Cd4SSe2Te (Pmm2) / mBEEF (remark: doubtful: it includes the strain energy of another functional's geometry) / energy of formation -0.65 eV/atom
RuPdSi2 (No. 123) / HSE (remark: doubtful: it includes the strain energy of another functional's geometry) / energy of formation -0.52 eV/atom
KSnAs (P3m1) / GGA-PBEsol / elastic constant C13 15.03 GPa / elastic constant C33 39.00 GPa / elastic constant C44 13.12 GPa / Poisson's ratio (Hill average) 0.262 / longitudinal speed of sound in a polycrystal 3.419 km/s / transverse speed of sound in a polycrystal 1.941 km/s
NaScSe2 (P-3m1) / r²SCAN / volume 23.2 Å³/atom
HfTi2SiO8 (Cmm2) / HLE17 (remark: doubtful) / mean electron mass 2.00 m_e
Ba2SnBiO6 (No. 225) / MACE-MPA-0 (machine-learned potential) / lowest optical phonon at the zone centre (negative if imaginary) -108.1 cm⁻¹
ScAu2Zn (No. 123) / LDA (remark: doubtful: it includes the strain energy of another functional's geometry) / energy of formation -0.59 eV/atom
Mg3BiClI2 (Pm) / GGA-PBEsol / mean electron mass 0.19 m_e
Na2LiAsSe4 (No. 82) / AM05 (remark: doubtful: it includes the strain energy of another functional's geometry) / energy of formation -0.68 eV/atom
Zr2SiAsTe2 (No. 115), +1.5% biaxial strain in the (001) plane / r²SCAN+rVV10 / volume 23.6 Å³/atom
ordered BeS0.2Te0.8 (No. 44) / optB86b-vdW (remark: doubtful: it includes the strain energy of another functional's geometry) / energy of formation -0.51 eV/atom
ordered Sr0.5Ca0.5PbTe0.5Se1.5 (No. 6) / PET-OMat-S (machine-learned potential) / elastic Debye temperature 210.6 K
PdCuGa2 (No. 225) / GGA-PBEsol / volume 13.8 Å³/atom
ordered Mg0.5Zn0.5SiSb0.5P1.5 (No. 1) / GGA-PBEsol / volume 21.6 Å³/atom
ordered MgSn0.5Si0.5P2 (No. 82) / r²SCAN (remark: without LO-TO splitting) / top optical phonon 461 cm-1
ZrTi2N (No. 65), on the lattice of ZrTi2O / r²SCAN / phonon-limited resistivity at 300 K 18.7 μΩ cm
ordered Si1.5Ge1.5N4 (No. 166) / HISS+SOC / lowest optical phonon at the zone centre (negative if imaginary) 239.6 cm⁻¹
ScBr2I (No. 12) / vdW-DF2 / volume 36.0 Å³/atom
CsCd4P2As (No. 123) / SevenNet-0+D3(BJ) (machine-learned potential) (remark: without LO-TO splitting) / top optical phonon 255 cm-1
AlB2-type HfB2, +1.5% biaxial strain in the (10-10) plane / HSE / density of states within about 0.2 eV of the Fermi level 0.089 states/eV per atom / energy relative to the unstrained cell 8.723 meV/atom / mean in-plane stress, positive in tension 9.173 GPa
Pt2Cu5Ni (I4/mmm), -1% biaxial strain in the (100) plane / HSEsol / energy relative to the unstrained cell 2.209 meV/atom / mean in-plane stress, positive in tension -3.112 GPa
HfV3Pt4 (No. 107) / GGA-PBEsol / computed band gap 0.00 eV
InAl2N3 (I-4m2), at 5 GPa / r²SCAN / volume 11.7 Å³/atom
cubic antiperovskite Mg3NAs / PET-MAD-S 1.6 (machine-learned potential) / volume 14.8 Å³/atom
Mg2ScPd3 (No. 123), +3% uniaxial strain along [110] / GGA-PBEsol (remark: doubtful) / energy relative to the unstrained cell 3.782 meV/atom
LiIrBi2O6 (No. 146), -1.2% biaxial strain in the (11-20) plane / GGA-PBEsol / computed band gap 0.00 eV
ordered SnS0.6Te0.4 (No. 12) / GGA-PBEsol / bulk modulus 51 GPa
HCl (No. 186) / HSE (remark: without LO-TO splitting) / top optical phonon 2944 cm-1; vs observed: HCl (Cmc21): highest zone-centre phonon 2748 cm⁻¹ (77 K, vibrational spectroscopy)
YFe2Si2 (No. 139) / HSEsol / density of states within about 0.2 eV of the Fermi level 0.441 states/eV per atom
Nb2Pt (I4/mcm) / WC / density of states within about 0.2 eV of the Fermi level 0.964 states/eV per atom
K2AgSb (No. 63), -2.25% uniaxial strain along [100] / r²SCAN / longest distance from Sb to its first shell of neighbours 2.705 Å / mean transverse strain 0.308 %
MgAg2SnSe4 (No. 111), -3% uniaxial strain along [001] / PET-MAD-S 1.6 (machine-learned potential) (remark: without LO-TO splitting) / top optical phonon 283 cm-1